Simulation summary

Task: estimate the HSE06 result for orthorhombic La2Ga2O2Se3S [Pmc2_1, orthorhombic].
Answer: transverse speed of sound in a polycrystal 2.453 km/s and elastic Debye temperature 300.6 K

Task: estimate the r2SCAN result for orthorhombic barium aluminum oxide [Ama2, orthorhombic] (remark: without LO-TO splitting).
Answer: highest zone-center phonon 946 cm-1

Q: What does r2SCAN give for Ti4Co3Cu [Pmmm] (remark: doubtful; without LO-TO splitting)?
A: The highest zone-center phonon is 295 cm-1.

Task: estimate the vdW-DF2 result for orthorhombic Cd2ZnSe3 [Cmc2_1, orthorhombic] (in the Cd2ZnS3 lattice).
Answer: calculated band gap 0.91 eV
When unstrained Cd2ZnSe3 (alloy, P63mc) is measured, the band gap is 1.99 eV (295 K, photoluminescence).

Task: estimate the r2SCAN result for orthorhombic TaTi3Si8 [C222, orthorhombic].
Answer: density 5.405 g/cm³, mean distance to the nearest neighbour 2.530 Å, lattice constant a 8.250 Å, lattice constant b 8.544 Å, lattice constant c 4.788 Å and mean distance from Ti to its 10 nearest neighbours 2.672 Å

Q: What does PBEsol give for monoclinic Ga4SiO8 [C2/m, monoclinic] ((001)-plane biaxial strain: +4.5%, cell clamped out of plane)?
A: The energy relative to the unstrained cell is 51.62 meV/atom and the mean in-plane stress, positive in tension is 15.93 GPa.

Q: What does optB86b-vdW give for cubic ScCo2Sn [Fm-3m, cubic]?
A: The volume is 14.6 Å³/atom.
As measured, it has a volume of 14.81 Å³/atom (diffraction).

Q: What does PBEsol give for orthorhombic Hf2ZrTa3Fe6 [Cmmm, orthorhombic]?
A: The bulk modulus is 206 GPa.

Q: What does HSE12s give for SnSi7 [P-4m2] (-1% biaxial strain in the (001) plane)?
A: The calculated smallest direct gap is 0.869 eV.

Task: estimate the PET-MAD-S 1.6 (machine-learned potential) result for orthorhombic Li4AgNI2 [Immm, orthorhombic].
Answer: shear modulus (Hill average) 12.48 GPa, Young's modulus (Hill average) 32.61 GPa, Poisson's ratio (Hill average) 0.306, longitudinal speed of sound in a polycrystal 3.362 km/s, transverse speed of sound in a polycrystal 1.777 km/s and elastic Debye temperature 213.8 K

Q: What does PBEsol give for VCo3Ga2 [P4/mmm]?
A: The bulk modulus is 216 GPa.

Task: estimate the LAK result for MnV4W [F-43m].
Answer: density of states within about 0.2 eV of the Fermi level 0.682 states/eV per atom, spin polarisation near the Fermi level 69.06 % and largest spin moment on one atom 3.557 μB

Task: estimate the LDA result for monoclinic ZrSn2Se6 [C2/m, monoclinic].
Answer: volume 24.5 Å³/atom

Task: estimate the MACE-MPA-0 (machine-learned potential) result for Sc3ZrN4 [Cmmm].
Answer: volume 11.6 Å³/atom

Task: estimate the r2SCAN result for trigonal Hf2WSe2Te4 [P3m1, trigonal].
Answer: density of states within about 0.2 eV of the Fermi level 0.257 states/eV per atom

Task: estimate the r2SCAN result for monoclinic InAlS3 [Cc, monoclinic].
Answer: formation energy -1.01 eV/atom

Task: estimate the PBEsol result for tetragonal La2Co2AlSi [P4mm, tetragonal].
Answer: bulk modulus 63 GPa

Task: estimate the PBEsol result for cubic ordered Mg0.25Hg0.75Te [P-43m, cubic].
Answer: volume 34.2 Å³/atom

Task: estimate the PBEsol result for tetragonal ordered In0.4Al0.6P0.2As0.8 [I-4m2, tetragonal] (applied [001]–[100] shear of +1.2%) (remark: without LO-TO splitting).
Answer: highest zone-center phonon 402 cm-1

Task: estimate the PBEsol result for Ba2HfPtO6 [Fm-3m] (remark: doubtful).
Answer: hole mass (harmonic mean over directions) 1.870 m_e

Task: estimate the HSE06 result for tetragonal NiInCu2 [I-4m2, tetragonal].
Answer: calculated band gap 0.00 eV

Task: estimate the HSE06 result for tetragonal YAg2Ga2 [I4/mmm, tetragonal].
Answer: bulk modulus 85 GPa

Q: What does SCAN give for tetragonal ordered PbSn0.5Ge0.5P2 [I-4, tetragonal] (in the Cd2SnGeP4 lattice)?
A: The density of states within about 0.2 eV of the Fermi level is 0.287 states/eV per atom.

Task: estimate the HSE06 result for monoclinic Ta2NbN3 [Cm, monoclinic].
Answer: density of states within about 0.2 eV of the Fermi level 0.024 states/eV per atom

Task: estimate the PBEsol result for monoclinic AgCuO2 [C2/m, monoclinic] (remark: without LO-TO splitting).
Answer: highest zone-center phonon 588 cm-1

Q: What does GFN1-xTB (tight binding) give for hexagonal CSi3 [P-6m2, hexagonal]?
A: The lowest optical phonon at the zone centre (negative if imaginary) is 86.21 cm⁻¹.

Task: estimate the HSE12+SOC result for LuMo5 [P4/mmm] (-0.5% uniaxial strain along [100]).
Answer: calculated band gap 0.00 eV

Task: estimate the PBEsol result for rhombohedral Ag3WO3F3 [R3, rhombohedral].
Answer: lowest optical phonon at the zone centre (negative if imaginary) 40.51 cm⁻¹, mean electronic relative permittivity 4.614 and long-wavelength refractive index (mean over directions) 2.148

Task: estimate the PBEsol result for monoclinic Ta2VMnCo2 [C2/m, monoclinic].
Answer: formation energy -0.28 eV/atom

Task: estimate the vdW-DF-cx result for orthorhombic YPd [Cmcm, orthorhombic].
Answer: density of states within about 0.2 eV of the Fermi level 0.662 states/eV per atom and mean Fermi velocity 4.717 10⁵ m/s

Q: What does optB88-vdW give for cubic francium astatide [Pm-3m, cubic]?
A: The volume is 52.8 Å³/atom.

Q: What does PBEsol give for orthorhombic GdPdZn2Al [Imm2, orthorhombic]?
A: The volume is 18.0 Å³/atom.